Relaxed structures from a DFT study of P on O's site in SrBi2Ta2O9 (Cmc21)

They can include metastable forms and reference structures, such as a clean host or a free molecule. Learned potentials proposed many of the starting structures, and made any amorphous part.

A periodic cell (Bi36O161PSr18Ta36, charge +2, atomic moments summing to 0.6 μB), relaxed in r2SCAN:
252
Lattice="12.5713 8.3291 0 12.5713 -8.3291 0 0 0 -16.6749" pbc="T T T"
Bi 7.646 -1.521 -16.63
Bi 4.964 1.818 -16.642
Bi 20.048 1.605 -16.35
Bi 17.6 -1.166 -16.287
Bi 7.556 4.406 -16.318
Bi 17.578 4.387 -16.28
O 10.485 -2.691 -15.509
O 14.719 -2.699 -15.515
O 2.098 0.065 -15.537
O 22.973 0.086 -15.504
O 10.466 2.852 -15.507
O 14.707 2.862 -15.516
O 10.818 -5.512 -15.394
O 14.348 -5.517 -15.392
O 10.893 0.058 -15.395
O 14.291 0.06 -15.401
O 10.84 5.605 -15.402
O 14.276 5.607 -15.403
O 6.201 3.001 -15.284
O 6.283 -2.487 -15.229
O 18.895 -2.591 -15.09
O 18.869 0.166 -15.12
O 18.843 2.945 -15.112
O 5.486 0.602 -14.551
O 12.523 -7.219 -14.137
Ta 14.43 -6.979 -14.066
O 12.596 -1.618 -14.075
O 8.603 -0.976 -14.139
O 16.533 -0.977 -14.116
O 12.585 3.945 -14.074
O 8.605 4.551 -14.109
O 16.539 4.564 -14.136
Sr 12.559 -4.109 -14.003
Ta 10.438 -1.351 -14.018
Ta 14.676 -1.365 -14.007
Sr 12.585 1.4 -13.997
Ta 22.951 1.404 -14.002
O 21.124 1.762 -14.001
Ta 10.442 4.175 -14.008
Ta 14.659 4.176 -14.011
Sr 12.536 6.884 -13.985
P 4.381 1.414 -13.698
Bi 7.601 -4.377 -13.454
Bi 17.743 -4.24 -13.47
Bi 20.163 -1.48 -13.511
Bi 17.602 1.239 -13.515
Bi 5.007 -1.673 -13.394
Bi 7.649 1.163 -13.357
O 14.352 -5.634 -12.652
O 14.718 -2.858 -12.742
O 10.463 -2.846 -12.744
O 1.993 -0.107 -12.749
O 23.047 -0.071 -12.738
O 10.441 2.698 -12.742
O 14.697 2.696 -12.743
O 10.905 -5.616 -12.64
O 10.882 -0.051 -12.624
O 14.289 -0.045 -12.608
O 10.849 5.499 -12.61
O 14.293 5.489 -12.611
O 6.334 -2.936 -12.278
O 18.933 -2.795 -12.276
O 18.876 -0.074 -12.334
O 18.863 2.667 -12.303
O 6.357 -0.161 -12.222
O 6.549 2.814 -12.248
O 8.659 -4.57 -11.367
O 8.655 0.991 -11.369
O 16.577 -4.519 -11.291
O 12.596 -3.948 -11.338
O 3.943 -1.762 -11.319
O 21.193 -1.679 -11.312
O 16.545 1.036 -11.31
O 12.559 1.647 -11.308
O 12.569 7.162 -11.282
Sr 12.575 -6.945 -11.167
Ta 10.514 -4.169 -11.238
Ta 14.721 -4.175 -11.238
Sr 12.587 -1.407 -11.222
Ta 10.535 1.388 -11.214
Ta 14.705 1.379 -11.226
Sr 12.573 4.174 -11.2
Ta 10.477 6.94 -11.213
Ta 14.655 6.936 -11.218
Bi 7.579 -1.268 -10.664
Bi 17.633 -1.231 -10.735
Bi 20.137 1.531 -10.739
Bi 5.115 1.604 -10.723
Bi 17.61 4.277 -10.683
Bi 7.62 4.355 -10.722
O 10.483 -2.698 -9.963
O 14.69 -2.701 -9.967
O 2.122 0.089 -9.965
O 23.06 0.098 -9.955
O 10.437 2.865 -9.953
O 14.685 2.862 -9.961
O 14.296 -5.497 -9.855
O 10.886 -5.488 -9.838
O 10.877 0.058 -9.831
O 14.272 0.061 -9.844
O 10.853 5.609 -9.829
O 14.268 5.61 -9.83
O 6.297 -2.705 -9.521
O 18.86 -2.683 -9.528
O 6.313 0.067 -9.481
O 18.888 0.089 -9.546
O 18.87 2.85 -9.537
O 6.401 2.899 -9.504
O 16.533 -1 -8.558
O 3.978 1.776 -8.56
O 12.593 -7.163 -8.518
Ta 14.702 -6.915 -8.451
O 12.59 -1.627 -8.525
Ta 14.684 -1.37 -8.453
O 8.648 -1.03 -8.493
O 21.208 1.779 -8.531
O 12.577 3.923 -8.522
O 16.53 4.538 -8.539
O 8.64 4.574 -8.451
Ta 10.488 -6.914 -8.44
Sr 12.6 -4.154 -8.423
Ta 10.501 -1.377 -8.435
Sr 12.592 1.402 -8.409
Ta 10.484 4.184 -8.427
Ta 14.673 4.189 -8.445
Sr 12.58 6.968 -8.418
Bi 17.648 -4.322 -7.978
Bi 20.145 -1.562 -7.967
Bi 5.052 -1.539 -7.959
Bi 17.605 1.21 -7.978
Bi 7.57 -4.343 -7.941
Bi 7.574 1.22 -7.94
O 10.493 -2.857 -7.174
O 14.703 -2.848 -7.179
O 2.139 -0.07 -7.185
O 23.049 -0.073 -7.181
O 10.478 2.69 -7.174
O 14.687 2.701 -7.179
O 10.892 -5.595 -7.054
O 14.298 -5.593 -7.063
O 14.287 -0.05 -7.061
O 14.278 5.508 -7.057
O 10.899 -0.051 -7.05
O 10.91 5.506 -7.046
O 6.322 -2.85 -6.751
O 18.862 -2.854 -6.763
O 18.885 -0.077 -6.768
O 6.319 2.677 -6.772
O 18.84 2.695 -6.774
O 6.287 -0.086 -6.721
O 8.633 -4.544 -5.776
O 3.96 -1.771 -5.758
O 21.21 -1.759 -5.775
O 8.635 1.004 -5.752
O 16.536 0.996 -5.777
O 16.547 -4.545 -5.75
Ta 10.484 -4.168 -5.666
Ta 14.701 -4.167 -5.671
O 12.588 -3.919 -5.719
Ta 2.11 -1.386 -5.668
Ta 10.481 1.381 -5.662
Ta 14.69 1.387 -5.673
O 12.591 1.628 -5.716
Ta 10.489 6.935 -5.672
O 12.587 7.209 -5.735
Sr 12.594 -6.932 -5.648
Sr 12.592 -1.393 -5.645
Sr 12.588 4.158 -5.639
Bi 7.534 -1.213 -5.187
Bi 17.608 -1.198 -5.206
Bi 20.099 1.541 -5.225
Bi 5.067 1.577 -5.191
Bi 7.598 4.355 -5.221
Bi 17.587 4.359 -5.218
O 10.443 -2.695 -4.384
O 14.718 -2.69 -4.399
O 2.128 0.093 -4.396
O 23.021 0.086 -4.395
O 10.464 2.861 -4.398
O 14.732 2.872 -4.403
O 10.876 -5.491 -4.28
O 14.299 -5.495 -4.278
O 10.859 0.055 -4.266
O 14.299 0.066 -4.276
O 10.891 5.616 -4.283
O 14.275 5.619 -4.283
O 6.289 -2.69 -4.001
O 18.874 -2.681 -4.005
O 18.872 0.095 -3.997
O 6.327 2.911 -4.046
O 18.828 2.861 -4.021
O 6.297 0.091 -3.941
O 12.557 -7.158 -2.955
O 12.589 -1.621 -2.993
O 16.545 -1.019 -2.975
O 21.186 1.794 -2.995
O 12.587 3.923 -2.975
O 8.636 4.573 -3.006
O 16.521 4.634 -2.961
Ta 10.475 -6.921 -2.908
Ta 14.699 -6.91 -2.892
Sr 12.58 -4.149 -2.889
Ta 10.502 -1.368 -2.883
Ta 14.686 -1.355 -2.902
Sr 12.584 1.408 -2.872
O 3.972 1.773 -2.924
Ta 10.476 4.19 -2.892
Ta 14.672 4.189 -2.895
Sr 12.572 6.969 -2.882
O 8.632 -1.027 -2.844
Bi 17.67 -4.201 -2.585
Bi 7.558 -4.397 -2.519
Bi 5.006 -1.565 -2.448
Bi 20.147 -1.517 -2.403
Bi 7.623 1.171 -2.379
Bi 17.592 1.215 -2.419
O 10.543 -2.83 -1.592
O 14.65 -2.839 -1.62
O 2.09 -0.073 -1.627
O 23.039 -0.046 -1.61
O 10.473 2.713 -1.615
O 14.712 2.711 -1.626
O 10.841 -5.575 -1.503
O 14.254 -5.605 -1.498
O 10.921 -0.04 -1.5
O 14.281 -0.045 -1.505
O 10.873 5.516 -1.506
O 14.224 5.503 -1.507
O 6.334 2.745 -1.355
O 6.358 -2.834 -1.262
O 18.841 2.714 -1.252
O 18.849 -2.829 -1.244
O 18.903 -0.037 -1.2
O 6.33 -0.104 -1.087
O 16.515 -4.528 -0.308
O 3.926 -1.797 -0.286
O 21.185 -1.723 -0.254
Sr 12.526 -6.948 -0.17
O 8.594 -4.389 -0.224
O 8.651 0.983 -0.248
O 16.534 1.014 -0.225
O 12.594 1.647 -0.178
O 12.548 7.195 -0.165
Ta 10.456 -4.171 -0.112
Ta 14.652 -4.143 -0.14
O 12.598 -3.958 -0.124
Sr 12.582 -1.393 -0.085
Ta 23.041 -1.387 -0.115
Ta 10.484 1.377 -0.114
Ta 14.68 1.385 -0.118
Sr 12.557 4.157 -0.094
Ta 14.661 6.916 -0.139

A periodic cell (Bi36O161PSr18Ta36, charge +5), relaxed in r2SCAN:
252
Lattice="12.5713 8.3291 0 12.5713 -8.3291 0 0 0 -16.6749" pbc="T T T"
Bi 17.587 -1.067 -16.437
Bi 20.041 1.637 -16.357
Bi 7.56 4.552 -16.336
Bi 17.54 4.395 -16.235
O 10.441 -2.7 -15.49
O 14.758 -2.714 -15.511
O 2.231 0.066 -15.5
O 23.026 0.072 -15.47
O 10.493 2.858 -15.51
O 14.732 2.864 -15.514
O 10.827 -5.528 -15.379
O 14.536 -5.522 -15.391
O 14.407 0.047 -15.379
O 10.86 0.056 -15.395
O 10.919 5.597 -15.389
O 14.281 5.61 -15.402
O 6.246 -2.461 -15.215
O 5.246 2.845 -15.234
O 18.789 -2.639 -15.11
O 18.833 0.151 -15.14
O 18.818 2.924 -15.085
O 5.707 0.502 -14.668
O 8.626 4.598 -14.171
O 16.55 4.556 -14.159
O 12.7 -7.165 -14.081
O 12.592 -1.615 -14.112
P 4.906 1.759 -14.138
Ta 14.605 -6.967 -14.006
Sr 12.602 -4.16 -13.984
Ta 10.485 -1.369 -14.015
Ta 14.642 -1.353 -14.005
O 8.61 -0.97 -14.033
Sr 12.585 1.41 -14.01
Ta 22.946 1.424 -13.99
O 21.131 1.739 -13.973
O 12.613 3.933 -14.05
Ta 10.458 4.181 -14.013
Ta 14.668 4.178 -14.003
Sr 12.578 6.923 -13.977
O 16.579 -1.299 -13.926
Bi 17.286 -3.529 -13.575
Bi 20.188 -1.472 -13.472
Bi 17.655 1.268 -13.497
Bi 7.599 -4.329 -13.441
Bi 5.01 -1.591 -13.421
Bi 7.786 0.967 -13.381
O 5.687 2.359 -12.898
O 14.613 -2.875 -12.755
O 10.493 -2.839 -12.734
O 2.275 -0.08 -12.74
O 23.091 -0.059 -12.736
O 10.436 2.699 -12.749
O 14.726 2.704 -12.728
O 10.912 -5.615 -12.634
O 14.453 -5.624 -12.609
O 10.896 -0.046 -12.628
O 14.309 -0.041 -12.607
O 10.881 5.501 -12.621
O 14.341 5.514 -12.609
O 18.863 -2.787 -12.353
O 6.317 -2.927 -12.284
O 18.922 -0.041 -12.301
O 18.858 2.682 -12.313
O 6.387 -0.217 -12.236
O 8.649 -4.55 -11.389
O 21.218 -1.742 -11.361
O 16.579 -4.255 -11.304
O 12.567 -3.961 -11.305
O 8.649 0.993 -11.348
O 16.555 1.042 -11.254
O 12.567 1.643 -11.313
O 12.616 7.207 -11.333
Sr 12.591 -6.916 -11.177
Ta 10.518 -4.164 -11.225
Ta 14.727 -4.149 -11.2
O 3.989 -1.784 -11.218
Ta 2.136 -1.392 -11.201
Sr 12.584 -1.401 -11.192
Ta 10.549 1.394 -11.218
Ta 14.711 1.394 -11.212
Sr 12.6 4.173 -11.217
Ta 10.524 6.944 -11.229
Bi 7.57 -1.309 -10.666
Bi 17.599 -1.175 -10.683
Bi 20.135 1.55 -10.736
Bi 17.589 4.304 -10.704
Bi 4.975 1.481 -10.561
Bi 7.621 4.412 -10.643
O 14.62 -2.656 -9.953
O 2.139 0.104 -9.961
O 10.462 2.865 -9.968
O 14.674 2.88 -9.951
O 10.46 -2.701 -9.94
O 23.065 0.083 -9.944
O 10.909 5.628 -9.851
O 10.858 -5.5 -9.832
O 14.339 -5.477 -9.83
O 10.864 0.059 -9.831
O 14.269 0.082 -9.83
O 14.274 5.62 -9.817
O 6.323 2.87 -9.652
O 6.292 -2.719 -9.505
O 18.882 -2.64 -9.53
O 6.267 0.041 -9.487
O 18.895 0.112 -9.511
O 18.866 2.862 -9.535
O 8.64 4.572 -8.65
O 16.529 -1.001 -8.555
O 12.614 -7.154 -8.525
O 12.568 -1.6 -8.497
O 8.626 -0.998 -8.468
O 3.982 1.742 -8.548
O 21.19 1.76 -8.497
O 12.552 3.934 -8.516
O 16.534 4.535 -8.502
Ta 10.462 -6.909 -8.437
Ta 14.654 -6.92 -8.423
Sr 12.585 -4.136 -8.418
Ta 10.49 -1.364 -8.423
Ta 14.667 -1.349 -8.441
Sr 12.585 1.403 -8.405
Ta 10.524 4.188 -8.447
Ta 14.683 4.197 -8.435
Sr 12.575 6.974 -8.408
Bi 7.565 -4.317 -7.961
Bi 17.628 -4.281 -7.962
Bi 5.026 -1.55 -7.952
Bi 7.618 1.189 -7.95
Bi 17.608 1.262 -7.98
Bi 20.143 -1.492 -7.944
O 14.678 -2.838 -7.178
O 2.134 -0.073 -7.172
O 23.065 -0.052 -7.16
O 10.443 2.722 -7.178
O 14.661 2.709 -7.171
O 10.89 -5.587 -7.059
O 10.478 -2.837 -7.147
O 10.847 5.517 -7.061
O 14.295 -5.593 -7.047
O 10.88 -0.028 -7.05
O 14.283 -0.034 -7.045
O 14.266 5.511 -7.05
O 6.328 -2.836 -6.753
O 18.879 -2.848 -6.782
O 18.879 -0.049 -6.762
O 6.326 2.685 -6.83
O 18.844 2.719 -6.772
O 6.279 -0.065 -6.727
O 8.625 -4.559 -5.763
O 16.549 -4.5 -5.817
O 21.197 -1.73 -5.761
O 8.615 1.027 -5.811
O 16.542 1.02 -5.754
Ta 10.476 -4.169 -5.657
Ta 14.695 -4.145 -5.673
O 12.583 -3.92 -5.702
O 3.956 -1.778 -5.745
Ta 2.107 -1.388 -5.659
Ta 23.057 -1.379 -5.655
Ta 10.473 1.396 -5.66
Ta 14.691 1.397 -5.665
O 12.563 1.635 -5.699
O 12.575 7.203 -5.731
Sr 12.566 -6.926 -5.645
Sr 12.569 -1.376 -5.64
Sr 12.573 4.167 -5.638
Bi 5.125 1.578 -5.281
Bi 7.542 -1.212 -5.197
Bi 17.603 -1.163 -5.213
Bi 20.13 1.578 -5.236
Bi 17.593 4.34 -5.249
Bi 7.627 4.368 -5.235
O 10.42 -2.71 -4.356
O 14.712 -2.689 -4.387
O 2.126 0.088 -4.381
O 23.005 0.081 -4.367
O 10.437 2.872 -4.39
O 14.722 2.879 -4.396
O 10.865 -5.502 -4.271
O 14.329 -5.493 -4.272
O 10.786 0.062 -4.265
O 14.301 0.075 -4.274
O 10.879 5.613 -4.281
O 14.267 5.623 -4.276
O 6.334 2.924 -4.084
O 6.294 -2.699 -4.022
O 18.933 -2.623 -4.037
O 6.305 0.116 -3.983
O 18.895 0.095 -3.981
O 18.834 2.863 -4.02
O 12.547 -7.184 -2.964
O 12.558 -1.574 -3.015
O 16.546 -1.042 -2.96
O 21.179 1.807 -2.985
O 12.587 3.93 -2.977
O 8.632 4.585 -2.989
O 16.524 4.623 -2.973
Ta 10.456 -6.918 -2.878
Ta 14.615 -6.908 -2.898
Sr 12.559 -4.117 -2.898
Ta 10.481 -1.362 -2.874
Ta 14.68 -1.341 -2.899
Sr 12.568 1.402 -2.877
Ta 10.477 4.195 -2.883
Ta 14.661 4.202 -2.897
Sr 12.566 6.958 -2.873
O 8.608 -1.026 -2.807
O 3.931 1.764 -2.744
Bi 17.659 -4.135 -2.62
Bi 7.566 -4.368 -2.514
Bi 4.97 -1.621 -2.526
Bi 20.155 -1.483 -2.512
Bi 17.607 1.279 -2.466
Bi 7.597 1.22 -2.418
O 10.569 -2.829 -1.564
O 14.543 -2.797 -1.605
O 22.972 -0.056 -1.575
O 2.063 -0.047 -1.59
O 10.506 2.723 -1.602
O 14.708 2.726 -1.617
O 10.864 -5.581 -1.487
O 14.162 -5.605 -1.497
O 10.908 -0.027 -1.49
O 14.287 -0.028 -1.505
O 10.889 5.528 -1.498
O 14.232 5.518 -1.504
O 6.236 2.731 -1.373
O 6.351 -2.806 -1.28
O 18.864 -2.77 -1.283
O 18.847 2.72 -1.264
O 6.257 -0.057 -1.181
O 18.915 -0.018 -1.229
O 16.446 -4.515 -0.603
Bi 4.608 1.669 -0.49
O 3.937 -1.792 -0.314
O 8.624 1.027 -0.25
O 16.555 1.018 -0.261
O 8.596 -4.431 -0.225
Sr 12.552 -6.932 -0.097
Ta 10.45 -4.174 -0.101
Ta 14.627 -4.14 -0.146
O 21.207 -1.903 -0.117
Sr 12.585 -1.386 -0.112
Ta 10.453 1.376 -0.113
Ta 14.683 1.41 -0.135
O 12.629 1.606 -0.133
Sr 12.573 4.14 -0.091
Ta 10.52 6.932 -0.087
Ta 14.688 6.922 -0.12
O 12.548 7.215 -0.141
O 12.598 -3.974 -0.043
Bi 7.529 -1.434 0

A periodic cell (Bi36O161PSr18Ta36, charge +4, atomic moments summing to 0.7 μB), relaxed in r2SCAN with forces of up to 0.14 eV/Å left:
252
Lattice="12.5713 8.3291 0 12.5713 -8.3291 0 0 0 -16.6749" pbc="T T T"
Bi 7.538 -1.304 -16.417
Bi 17.576 -1.114 -16.413
Bi 20.069 1.556 -16.368
Bi 17.601 4.312 -16.319
Bi 7.537 4.524 -16.262
O 10.458 -2.727 -15.505
O 14.743 -2.709 -15.498
O 2.252 0.086 -15.503
O 23.038 0.067 -15.487
O 10.452 2.842 -15.514
O 14.69 2.855 -15.521
O 10.866 -5.547 -15.385
O 14.454 -5.52 -15.372
O 10.871 0.037 -15.411
O 14.272 0.061 -15.415
O 10.908 5.591 -15.405
O 14.307 5.612 -15.405
O 6.252 0.034 -15.287
O 5.815 2.659 -15.197
O 6.324 -2.732 -15.121
O 18.768 -2.63 -15.063
O 18.835 0.114 -15.14
O 18.829 2.855 -15.122
O 12.669 -7.216 -14.076
O 12.567 -1.648 -14.119
O 8.615 -1.045 -14.111
O 12.582 3.952 -14.079
O 16.543 4.516 -14.116
O 8.628 4.62 -14.145
Ta 14.516 -6.97 -14.018
Sr 12.586 -4.155 -14.013
Ta 10.502 -1.393 -14.026
Ta 14.568 -1.299 -14.04
O 16.5 -1.047 -14.022
Sr 12.544 1.449 -14.014
Ta 22.927 1.41 -14.01
O 21.121 1.71 -14.032
Ta 10.464 4.18 -14.019
Ta 14.684 4.173 -14.013
Sr 12.562 6.878 -13.99
P 4.934 2.411 -13.928
Bi 7.734 0.933 -13.565
Bi 7.515 -4.319 -13.55
Bi 5.025 -1.628 -13.548
Bi 20.17 -1.475 -13.476
Bi 17.613 1.245 -13.528
Bi 17.114 -3.292 -13.399
O 14.676 -2.828 -12.765
O 10.454 2.699 -12.757
O 10.491 -2.856 -12.742
O 2.266 -0.059 -12.747
O 10.884 -0.061 -12.651
O 23.068 -0.069 -12.746
O 5.934 2.392 -12.734
O 14.672 2.703 -12.735
O 10.9 -5.627 -12.64
O 14.396 -5.621 -12.622
O 14.218 -0.027 -12.623
O 10.873 5.501 -12.62
O 14.308 5.513 -12.628
O 6.355 -0.23 -12.411
O 6.291 -2.92 -12.327
O 18.876 -2.771 -12.293
O 18.893 -0.033 -12.317
O 18.83 2.699 -12.331
O 8.627 0.967 -11.453
O 16.537 -4.276 -11.361
O 8.637 -4.544 -11.344
O 12.596 -3.947 -11.348
O 3.985 -1.784 -11.326
O 21.216 -1.74 -11.338
O 16.51 1.019 -11.309
O 12.539 1.637 -11.296
O 12.611 7.206 -11.345
Sr 12.576 -6.939 -11.171
Ta 10.475 -4.183 -11.238
Ta 14.652 -4.154 -11.195
Ta 2.142 -1.404 -11.227
Sr 12.553 -1.397 -11.18
Ta 10.489 1.385 -11.237
Ta 14.666 1.389 -11.223
Sr 12.591 4.163 -11.226
Ta 10.514 6.938 -11.233
Bi 20.113 1.583 -10.768
Bi 17.592 4.31 -10.751
Bi 7.529 -1.286 -10.746
Bi 7.592 4.422 -10.65
Bi 17.593 -1.131 -10.646
Bi 4.951 1.497 -10.553
O 10.483 -2.71 -9.962
O 2.153 0.091 -9.971
O 23.075 0.086 -9.957
O 10.411 2.855 -9.976
O 14.665 2.868 -9.962
O 14.62 -2.671 -9.947
O 10.903 5.618 -9.856
O 10.897 -5.498 -9.846
O 14.333 -5.488 -9.838
O 10.831 0.051 -9.849
O 14.258 0.065 -9.841
O 14.288 5.617 -9.837
O 6.264 0.062 -9.564
O 6.293 2.884 -9.631
O 6.287 -2.705 -9.549
O 18.863 -2.636 -9.503
O 18.894 0.137 -9.509
O 18.854 2.878 -9.549
O 16.515 -0.988 -8.553
O 3.977 1.73 -8.554
O 8.631 4.581 -8.632
O 12.62 -7.175 -8.536
Ta 10.466 -6.917 -8.45
O 12.563 -1.603 -8.508
O 8.607 -1.028 -8.521
O 21.204 1.777 -8.537
O 12.546 3.925 -8.537
Ta 10.503 4.179 -8.456
O 16.527 4.528 -8.514
Ta 14.649 -6.944 -8.424
Sr 12.579 -4.14 -8.409
Ta 10.463 -1.379 -8.444
Ta 14.653 -1.358 -8.438
Sr 12.562 1.395 -8.428
Ta 14.681 4.185 -8.447
Sr 12.576 6.953 -8.422
Bi 7.563 -4.331 -7.986
Bi 5.018 -1.585 -7.96
Bi 17.623 -4.294 -7.941
Bi 20.136 -1.504 -7.926
Bi 7.591 1.183 -7.942
Bi 17.602 1.257 -7.94
O 10.469 -2.859 -7.176
O 14.685 -2.843 -7.179
O 2.135 -0.086 -7.176
O 23.05 -0.064 -7.18
O 10.433 2.71 -7.189
O 14.667 2.702 -7.184
O 10.903 -5.606 -7.068
O 14.305 -5.605 -7.058
O 10.86 -0.046 -7.068
O 14.268 -0.039 -7.054
O 10.85 5.506 -7.068
O 14.26 5.499 -7.061
O 6.312 -2.873 -6.777
O 18.861 -2.851 -6.76
O 6.275 -0.096 -6.78
O 18.868 -0.069 -6.752
O 6.329 2.686 -6.807
O 18.859 2.705 -6.766
O 8.633 -4.565 -5.778
O 16.549 -4.517 -5.801
O 3.953 -1.793 -5.769
O 21.198 -1.739 -5.761
O 8.617 1.004 -5.801
O 16.527 1.031 -5.758
Ta 10.48 -4.187 -5.671
Ta 14.695 -4.165 -5.668
O 12.592 -3.934 -5.732
Sr 12.566 -1.4 -5.652
Ta 10.479 1.381 -5.673
Ta 14.674 1.386 -5.673
O 12.555 1.638 -5.744
Sr 12.565 4.16 -5.651
Ta 10.483 6.937 -5.669
Ta 14.678 6.926 -5.665
O 12.576 7.187 -5.748
Sr 12.581 -6.942 -5.633
Bi 7.566 -1.24 -5.231
Bi 17.605 -1.215 -5.194
Bi 5.085 1.556 -5.231
Bi 20.145 1.563 -5.196
Bi 7.577 4.341 -5.203
Bi 17.619 4.296 -5.249
O 10.458 -2.713 -4.396
O 14.711 -2.696 -4.395
O 2.122 0.07 -4.389
O 23.03 0.075 -4.386
O 10.445 2.858 -4.396
O 14.684 2.866 -4.403
O 10.872 -5.509 -4.281
O 14.314 -5.504 -4.281
O 10.851 0.054 -4.289
O 14.27 0.063 -4.288
O 10.881 5.607 -4.288
O 14.264 5.609 -4.281
O 6.325 -2.726 -4.032
O 18.882 -2.661 -4.014
O 6.309 0.081 -4.044
O 18.891 0.079 -3.982
O 6.355 2.85 -4.036
O 18.846 2.846 -3.999
O 12.569 -1.621 -2.991
O 8.628 -1.019 -2.995
O 16.53 -0.992 -2.981
O 21.192 1.782 -2.993
O 12.58 3.934 -2.955
O 8.627 4.572 -2.996
O 16.528 4.564 -3.001
O 12.564 -7.183 -2.949
Ta 10.473 -6.931 -2.891
Ta 14.688 -6.919 -2.891
Sr 12.582 -4.154 -2.882
Ta 10.485 -1.382 -2.9
Ta 14.676 -1.356 -2.906
Sr 12.56 1.404 -2.884
O 3.977 1.742 -2.909
Ta 10.474 4.188 -2.893
Ta 14.665 4.191 -2.909
Sr 12.578 6.96 -2.873
Bi 5.012 -1.67 -2.536
Bi 20.113 -1.562 -2.49
Bi 7.624 1.198 -2.538
Bi 17.604 1.235 -2.476
Bi 7.564 -4.358 -2.439
Bi 17.613 -4.352 -2.422
O 10.504 -2.85 -1.597
O 14.626 -2.818 -1.61
O 2.091 -0.054 -1.597
O 22.991 -0.071 -1.589
O 10.461 2.711 -1.62
O 14.703 2.714 -1.63
O 10.877 -5.6 -1.503
O 14.257 -5.596 -1.508
O 10.888 -0.047 -1.521
O 14.266 -0.038 -1.516
O 10.883 5.521 -1.507
O 14.286 5.516 -1.504
O 6.324 -0.134 -1.336
O 6.298 2.582 -1.291
O 6.301 -2.871 -1.242
O 18.855 -2.835 -1.231
O 18.885 -0.057 -1.234
O 18.837 2.692 -1.228
O 16.528 -4.514 -0.386
O 3.983 -1.725 -0.258
O 8.632 0.955 -0.26
Sr 12.573 -6.938 -0.156
O 8.626 -4.546 -0.218
Sr 12.566 -1.416 -0.153
O 16.516 0.998 -0.227
Ta 14.66 1.409 -0.153
O 12.585 1.632 -0.186
Ta 10.473 -4.193 -0.119
Ta 14.712 -4.159 -0.138
O 12.593 -3.977 -0.104
O 21.204 -1.897 -0.1
Ta 2.138 -1.407 -0.121
Bi 5.034 1.227 -0.123
Ta 10.453 1.369 -0.13
Sr 12.578 4.155 -0.098
Ta 10.499 6.922 -0.103
O 12.57 7.202 -0.142
